DFT results

r2SCAN meta-GGA gives Hf3In3Ti2 (space group Immm) a cell volume per atom of 20 A^3/atom.

RPA@PBEsol predicts that FePt2Ti (space group I4/mmm) (remark: doubtful: it includes the strain energy of another functional's geometry) has an E_form of -0.8 eV atom⁻¹.

mBJ gives HfO3Pb (space group Ima2) a computed energy gap of 3.2 eV. Experimentally, HfO3Pb (perovskite, Pbam) has a band gap of 3.4 eV (optical measurement).

HSE06+D3 gives Al4CCl6O (space group R3m) an average electron effective mass of 1.15 m_0.